Q: What does HSE06@PBE give for PbSrHf2O6 (P4mm)?
A: The computed lowest direct band-gap energy E_dir is 4.875 eV.

Q: What does RPBE give for ordered Si2.5Ge0.5N4 (No. 6) ([100] axis strained uniaxially by +3%)?
A: The computed lowest direct band-gap energy E_dir is 4.079 eV.

Experimentally, CaF2 (Fm-3m) has a smallest direct gap of 12.1 eV (far-UV reflectance).
Q: What does HSE06@PBE give for calcium fluoride (No. 136)?
A: The computed lowest direct band-gap energy E_dir is 8.924 eV.

In the lab, PbHfO3 (perovskite, Pbam) shows a band gap of 3.4 eV (optical measurement).
Q: What does MS2 give for cubic lead hafnate?
A: The computed lowest direct band-gap energy E_dir is 2.451 eV.

Q: What does HSE give for strontium cerate (No. 156)?
A: The computed lowest direct band-gap energy E_dir is 3.551 eV.

Task: estimate the GW (G₀W₀@PBE) result for HfZrS3Se (No. 156).
Answer: computed lowest direct band-gap energy E_dir 1.980 eV

When unstrained HfO2 (phase not stated) is measured, the smallest direct gap is 5.9 eV.
Task: estimate the GGA-PBE result for o-hafnium dioxide (No. 29) (under biaxial strain of +1% in the (001) plane).
Answer: computed lowest direct band-gap energy E_dir 4.600 eV

Q: What does GLLB-SC give for PbGe2SiS5 (No. 8) (using the PbGe2SiSe5 cell parameters)?
A: The computed lowest direct band-gap energy E_dir is 2.333 eV.

Q: What does HSE06@PBE give for ordered Ge0.1Si0.9 (No. 44) ([100]–[001] shear strain: +4.5%)?
A: The computed lowest direct band-gap energy E_dir is 1.301 eV.

Task: estimate the PBE0@PBE result for Sn3GeSi2N8 (Pm) (+1.5% biaxial strain in the (100) plane, other dimensions held).
Answer: computed lowest direct band-gap energy E_dir 3.122 eV

Q: What does LDA give for ZrSnS4 (No. 156)?
A: The computed lowest direct band-gap energy E_dir is 1.417 eV.

Task: estimate the r²SCAN result for HfGe2SiO8 (No. 47).
Answer: computed lowest direct band-gap energy E_dir 2.221 eV

Q: What does HSEsol give for PbFe2ZrO6 (No. 146)?
A: The computed lowest direct band-gap energy E_dir is 2.788 eV and the maximum atom-resolved spin moment is 4.136 μ_B.

Task: estimate the HSE06@PBE result for InGa3Se3S (No. 156).
Answer: computed lowest direct band-gap energy E_dir 1.506 eV

Task: estimate the PBE+D3(BJ) result for AlB2N3 (No. 36) ([010]–[001] shear strain: +1.2%).
Answer: computed lowest direct band-gap energy E_dir 4.345 eV

Task: estimate the vdW-DF-cx result for ordered In0.75Ga0.25N (No. 6) (remark: doubtful: the gap is so narrow that the bands may be crossed or inverted).
Answer: computed lowest direct band-gap energy E_dir 0.042 eV